First-principles data

Crystal	Space group	Case	lab value	Method	Remark	Cell volume per atom [A^3/atom]
Zr2CrPt	Cmmm, no. 65	-	-	PET-OMat-S (machine-learned potential)	-	17.7
CsCuC2	P4_2/mmc, no. 131	-0.75% [110] uniaxial strain	-	MS-B86bl	-	29.9
La2ScRhZn2	I4/mmm, no. 139	-	-	hybrid DFT (HSE06)	-	23.0
Cu2CdSiSSe3	Cm, no. 8	+1.6% [100] uniaxial strain	-	r2SCAN+rVV10	-	21.3
Nb2VAu9	P-3m1	-	-	HSEsol	doubtful	17.3
ordered In0.5Al0.5As0.25Sb0.75	P3m1, no. 156	-	-	DFT-LDA	-	29.4
ordered LaP0.5Sb0.5	P4/mmm, no. 123	-	-	PET-OMat-S (machine-learned potential)	-	31.5
rutile GeO2	P4_2/mnm, no. 136	+0.8% [001] uniaxial strain	unstrained GeO2 (P42/mnm): volume = 9.22 Å³/atom (diffraction)	DFT (PBEsol)	-	9.5